Simulation summary

When ZrTi2VC4 in C2/m (-1.2% biaxial strain in the (001) plane) is calculated with r2SCAN meta-GGA, the lattice parameter along the a axis is 10.16 angstrom, the b-axis length is 3.071 angstrom, the c-axis lattice parameter is 5.419 angstrom, the crystal density is 5.702 g cm⁻³, the avg. NN distance r_NN is 2.140 angstrom and the minimum first-shell distance around C is 2.120 angstrom.
We ran r2SCAN meta-GGA on BeCd5Te6 in P3m1 (+2.4% biaxial strain in the (11-20) plane) and found that its lattice parameter along the a axis is 4.576 angstrom, its c-axis lattice parameter is 23.06 angstrom, its crystal density is 5.439 g cm⁻³, its avg. NN distance r_NN is 2.757 angstrom, its minimum first-shell distance around Cd is 2.831 angstrom and its longest Cd–X distance (X = first-shell neighbor) is 2.874 angstrom.
When InB4P3As2 in R3m, rhombohedral is calculated with r2SCAN+rVV10, the lattice parameter along the a axis is 3.236 angstrom, the c-axis lattice parameter is 49.06 angstrom, the crystal density is 4.488 g cm⁻³ and the avg. NN distance r_NN is 2.055 angstrom.
We ran r2SCAN+D3(BJ) on HfTaTeSSe2 in C2/m (+1.6% biaxial strain in the (010) plane) and found that its lattice parameter along the a axis is 12.77 angstrom, its b-axis length is 7.192 angstrom, its c-axis lattice parameter is 9.052 angstrom, its crystal density is 7.424 g cm⁻³, its avg. NN distance r_NN is 2.603 angstrom and its minimum first-shell distance around Te is 2.804 angstrom.
When L12 TiPd3 in Pm-3m, cubic (-2.4% uniaxial strain along [111]) is calculated with r2SCAN meta-GGA, the lattice parameter along the a axis is 3.884 angstrom, the crystal density is 10.41 g cm⁻³, the avg. NN distance r_NN is 2.718 angstrom, the minimum first-shell distance around Ti is 2.718 angstrom, the longest Ti–X distance (X = first-shell neighbor) is 2.774 angstrom and the mean strain normal to the load axis is 0.659 %. Experimentally, unstrained TiPd3 (Pm-3m) has a = 3.82 Å (diffraction).
When Bi2WO6 in Aea2, orthorhombic (-2% biaxial strain in the (100) plane) is calculated with HSE06 hybrid DFT, the lattice parameter along the a axis is 5.541 angstrom, the b-axis length is 16.36 angstrom, the c-axis lattice parameter is 5.433 angstrom, the crystal density is 9.413 g cm⁻³, the avg. NN distance r_NN is 1.969 angstrom and the minimum first-shell distance around O is 1.784 angstrom. In experiments on Bi2WO6 (Aea2), a = 5.461 Å (nanostructure, powder XRD, on the paper's own axes). In experiments on unstrained Bi2WO6 (Pca21), the density is 9.5 g/cm³.
We ran GGA-PBEsol on anti-ThCr2Si2-type Dy2BiO2 (at 10 GPa) and found that its lattice parameter along the a axis is 3.734 angstrom, its c-axis lattice parameter is 12.51 angstrom, its crystal density is 10.78 g cm⁻³, its avg. NN distance r_NN is 2.402 angstrom, its minimum first-shell distance around Dy is 2.172 angstrom and its longest Dy–X distance (X = first-shell neighbor) is 2.172 angstrom. When Dy2BiO2 (I4/mmm) at ambient pressure is measured, a = 3.876 Å (powder).
When SrNiSn3 in I4mm, tetragonal is calculated with r2SCAN meta-GGA, the lattice parameter along the a axis is 4.752 angstrom, the c-axis lattice parameter is 10.89 angstrom, the crystal density is 6.787 g cm⁻³ and the avg. NN distance r_NN is 2.714 angstrom. Experiment gives SrNiSn3 (I4mm) a = 4.74, c = 10.88 Å (single crystal, single-crystal X-ray diffraction).